Within PET-MAD-S 1.6 (machine-learned potential), MgSnGe$_2$N$_4$ (#8) (remark: without LO-TO splitting) is found to have a maximum zone-center phonon frequency (no LO-TO splitting) of 857 1/cm.
Within Stillinger-Weber (force field), a sheet of WMoS4 (-1% biaxial strain in its plane) (remark: without LO-TO splitting) is found to have a maximum zone-center phonon frequency (no LO-TO splitting) of 498 1/cm.
Within PET-OMat-S+D3(BJ) (machine-learned potential), Hf$_2$ZrS$_6$ (hafnium zirconium sulfide) (#12) (under biaxial strain of -1.5% in the (001) plane) (remark: without LO-TO splitting) is found to have a maximum zone-center phonon frequency (no LO-TO splitting) of 343 1/cm.
rock-salt ScN ([001] axis strained uniaxially by +1%) was studied in optB88-vdW (remark: without LO-TO splitting), where its maximum zone-center phonon frequency (no LO-TO splitting) equals 289 1/cm. As measured, ScN (Fm-3m) has a highest zone-centre phonon of 340.7 cm⁻¹ (film, spectroscopic ellipsometry).
Within EAM (force field), intermetallic FePtNi$_6$ (#63) (remark: without LO-TO splitting) is found to have a maximum zone-center phonon frequency (no LO-TO splitting) of 311 1/cm.
ordered In$_{0.75}$Ga$_{0.25}$Te$_{0.5}$Se$_{0.5}$ (#156) (uniaxial ε_[1$\bar{1}$00] = -4.5%, ε$_⊥$ = 0) was studied in r²SCAN+rVV10 (remark: without LO-TO splitting), where its maximum zone-center phonon frequency (no LO-TO splitting) equals 260 1/cm.
Within DFT (PBE), NaNO2 (Imm2) (+1.6% uniaxial strain along [010]) (remark: without LO-TO splitting) is found to have a maximum zone-center phonon frequency (no LO-TO splitting) of 1289 1/cm. When unstrained NaNO2 (ferroelectric, Imm2) is measured, the highest zone-centre phonon is 1320 cm⁻¹ (298 K, nu1 internal mode, A1; only TO frequencies listed).
TiSi (Cmmm) was studied in WC (remark: without LO-TO splitting), where its maximum zone-center phonon frequency (no LO-TO splitting) equals 364 1/cm.
Within TPSS, a sheet of TiO2 (remark: without LO-TO splitting) is found to have a maximum zone-center phonon frequency (no LO-TO splitting) of 631 1/cm.
intermetallic TiNiAl$_2$ (#139) was studied in MACE-MPA-0 (machine-learned potential) (remark: without LO-TO splitting), where its maximum zone-center phonon frequency (no LO-TO splitting) equals 333 1/cm.
L10 FeNi (under biaxial strain of +2% in the (001) plane) was studied in AM05 (remark: without LO-TO splitting), where its maximum zone-center phonon frequency (no LO-TO splitting) equals 307 1/cm.
B2 KI was studied in DFT (PBE) (remark: without LO-TO splitting), where its maximum zone-center phonon frequency (no LO-TO splitting) equals 67 1/cm. In the lab, KI (Fm-3m) shows a highest zone-centre phonon of 101 cm⁻¹ (film, far-infrared transmission).
hcp Zn ([0001] axis strained uniaxially by -2%) was studied in DFT (PBEsol) (remark: without LO-TO splitting), where its maximum zone-center phonon frequency (no LO-TO splitting) equals 167 1/cm. In experiments on unstrained Zn (hcp, P63/mmc), the highest zone-centre phonon is 4.57 THz (80 K, Γ3+ mode).
SrAl$_2$HfO$_6$ (strontium aluminum hafnium oxide) (#123) was studied in SevenNet-l3i5 (machine-learned potential) (remark: without LO-TO splitting), where its maximum zone-center phonon frequency (no LO-TO splitting) equals 932 1/cm.
NiAg (R-3m) was studied in DFT (PBEsol) (remark: without LO-TO splitting), where its maximum zone-center phonon frequency (no LO-TO splitting) equals 249 1/cm.
Li$_3$AgAuCl$_5$ (lithium silver gold chloride) (#44) was studied in PBE+D3(BJ) (remark: without LO-TO splitting), where its maximum zone-center phonon frequency (no LO-TO splitting) equals 313 1/cm.